Simulation summary

Q: What does HSE06 give for AgInSiS<sub>4</sub> (I-4, No. 82) (using the AgInSiSe<sub>4</sub> cell parameters)?
A: The calculated band gap is 2.6 eV.

Task: estimate the LDA result for ZnHfN<sub>2</sub> (P3m1, No. 156).
Answer: calculated band gap 2.2 eV

Q: What does HSE06 give for Zn<sub>3</sub>S<sub>2</sub>Te (P3m1, No. 156)?
A: The calculated band gap is 1.3 eV.

Task: estimate the GFN1-xTB (tight binding) result for SnGe<sub>7</sub>Si<sub>4</sub> (P1, No. 1).
Answer: calculated band gap 0.2 eV

Q: What does HSE06 give for W<sub>2</sub>Cr<sub>3</sub>Mo (Amm2, No. 38)?
A: The calculated band gap is 0.0 eV.

Q: What does HISS give for SrSc<sub>2</sub>O<sub>4</sub> (Ama2, No. 40) (under biaxial strain of +0.5% in the (010) plane)?
A: The calculated band gap is 5.7 eV.

Task: estimate the TM result for La<sub>4</sub>O (Pm-3m, No. 221) (under biaxial strain of -1.6% in the (110) plane).
Answer: calculated band gap 0.0 eV

Q: What does HSE06 give for RbIF<sub>6</sub> (R-3m, No. 166)?
A: The calculated band gap is 5.2 eV.

Q: What does HSE06 give for V<sub>5</sub>Al (Cmmm, No. 65) (using the Nb<sub>5</sub>Al cell parameters)?
A: The calculated band gap is 0.0 eV.

Task: estimate the HSE06 result for Zr<sub>2</sub>GaC (R3m, No. 160).
Answer: calculated band gap 0.0 eV

Task: estimate the HSEsol result for RuAgBi<sub>2</sub>O<sub>6</sub> (R3, No. 146) (remark: doubtful).
Answer: calculated band gap 1.4 eV

Task: estimate the PBEsol result for Ge<sub>2</sub>Si (P3m1, No. 156) (under biaxial strain of -2.25% in the (0001) plane, other dimensions fixed).
Answer: calculated band gap 0.3 eV

Task: estimate the N12-SX result for Sc<sub>2</sub>FeRuIn<sub>2</sub> (Amm2, No. 38) (+3.6% axial strain in the [100] direction) (remark: doubtful: the k-points may have missed a band edge, or a crossing of bands).
Answer: calculated band gap 0.8 eV

Q: What does PBE0-1/3 give for HfW2O8 (P-3m1)?
A: The calculated band gap is 6.8 eV.

Task: estimate the HSE03 result for TaTiVCu (Ama2).
Answer: calculated band gap 0.0 eV

Q: What does HSE06 give for hexagonal Lu<sub>2</sub>O<sub>3</sub>?
A: The calculated band gap is 5.5 eV.
As measured, Lu2O3 (Ia-3) has a band gap of 5.5 eV (optical edge).

Q: What does HSE06 give for Hf2SnPtS8 (P3m1)?
A: The calculated band gap is 1.5 eV.

Q: What does TASK give for Cs<sub>5</sub>CuSb<sub>2</sub> (R-3m, No. 166)?
A: The calculated band gap is 2.0 eV.

Task: estimate the HSE06 result for ZnBr<sub>3</sub> (C2, No. 5).
Answer: calculated band gap 3.6 eV

Q: What does BLYP give for Cs<sub>3</sub>PS<sub>3</sub> (R3m, No. 160) (+1.5% [1-100] uniaxial strain, lateral dimensions fixed) (remark: doubtful: it relaxed to a cell whose proportions differ from the given one's by over 8%)?
A: The calculated band gap is 2.4 eV.

Q: What does HSEsol+SOC give for Lu<sub>2</sub>InSn<sub>3</sub>O<sub>6</sub> (C2/m, No. 12) (under biaxial strain of -2% in the (010) plane)?
A: The calculated band gap is 0.0 eV.

Task: estimate the GW (G0W0@PBEsol) result for BeGaAlTe<sub>4</sub> (I-4, No. 82) (under biaxial strain of +1.6% in the (001) plane, other dimensions fixed).
Answer: calculated band gap 1.9 eV

Task: estimate the HSE06+D3(BJ) result for Pt5S3Se5Te2 (P3m1) (-2% biaxial strain in the (0001) plane) (remark: doubtful: it relaxed to a cell whose proportions differ from the given one's by over 8%).
Answer: calculated band gap 0.0 eV

Q: What does HSE06 give for tetradymite (Bi<sub>2</sub>Te<sub>2</sub>S) (R-3m, No. 166) (-3% [11-20] uniaxial strain, lateral dimensions fixed)?
A: The calculated band gap is 0.7 eV.
Experimentally, unstrained Bi2Te2S (R-3m) has a band gap of 0.22 eV (polycrystal, from the Seebeck coefficient against temperature).